First-principles data

barium iridium manganese oxide (Ba$_3$IrMn$_2$O$_9$) (space group R3m), -4.5% biaxial strain in the (0001) plane by PBE => net magnetic moment μ 0.07 μB/atom
CoCu intermetallic (space group P$\bar{6}$m2), on the lattice of CoPd by PBEsol => net magnetic moment μ 0.85 μB/atom
magnesium manganese oxide (Mg$_4$MnO$_5$) (space group R$\bar{3}$m), +1.6% uniaxial strain along [0001] by PBE => net magnetic moment μ 0.50 μB/atom
Cr2SbTe (space group P-6m2), +2.4% biaxial strain in the (0001) plane, other dimensions held by r²SCAN => net magnetic moment μ 1.76 μB/atom
CrTiCN (space group R3m), +2% biaxial strain in the (0001) plane, other dimensions held by WC (remark: not the ground state) => net magnetic moment μ 0.47 μB/atom
TmAg2In (space group Fm-3m) by PBEsol => net magnetic moment μ 0.35 μB/atom
Co8InO13 (space group R-3) by r²SCAN => net magnetic moment μ 0.95 μB/atom
Sb$_2$FeGaO$_6$ (space group R3) by HSE06 => net magnetic moment μ 0.50 μB/atom
FeSbO4 (space group F222) by r²SCAN => net magnetic moment μ 0.00 μB/atom
CrTe2, sheet, +1.6% uniaxial strain along a shortest lattice vector, other dimensions held by PBEsol => net magnetic moment μ 0.79 μB/atom
lithium platinum chromium fluoride (LiPtCrF$_6$) (space group P$\bar{3}$1c) by r²SCAN => net magnetic moment μ 0.11 μB/atom
GdPtHgCd (space group F-43m) by PBEsol => net magnetic moment μ 1.79 μB/atom
A-site-ordered perovskite BaLaCo$_2$O$_6$ (space group P4/mmm) by PBEsol (remark: doubtful) => net magnetic moment μ 0.44 μB/atom [measured: saturation moment per atom 0.4 μB (5 K, SQUID magnetometry)]
yttrium molybdenum selenide (YMoSe$_3$) (space group P3m1) by LDA => net magnetic moment μ 0.00 μB/atom
CrOI, freestanding sheet by r²SCAN (remark: not the ground state) => net magnetic moment μ 1.00 μB/atom
lithium vanadium fluoride (LiVF$_4$) (space group I4$_1$md), +3.6% biaxial strain in the (100) plane by PBE => net magnetic moment μ 0.33 μB/atom
hafnium molybdenum oxide (HfMoO$_4$) (space group P4/mmm) by PBEsol (remark: not the ground state) => net magnetic moment μ 0.33 μB/atom
K2NiF5 (space group C2/m) by r²SCAN => net magnetic moment μ 0.00 μB/atom
Fe$_5$Co$_3$ intermetallic (space group Im$\bar{3}$m), +3% biaxial strain in the (111) plane by LDA => net magnetic moment μ 2.27 μB/atom
LiCoO2 (space group P4/mmm) by PBEsol => net magnetic moment μ 0.54 μB/atom
tungsten vanadium selenide (WVSe$_4$) (space group P$\bar{6}$m2), -2.25% uniaxial strain along [1-100] by vdW-DF-cx => net magnetic moment μ 0.14 μB/atom
Mn$_3$Cu$_2$TeO$_8$ (space group R$\bar{3}$m) by PBE+U => net magnetic moment μ 0.93 μB/atom
manganese zinc telluride (MnZnTe$_2$) (space group R$\bar{3}$m) by PBE => net magnetic moment μ 0.96 μB/atom
Co$_3$GeSnS$_2$ (space group R$\bar{3}$m), spins ferromagnetic by LDA (remark: doubtful: the smearing may have much effect on the result) => net magnetic moment μ 0.00 μB/atom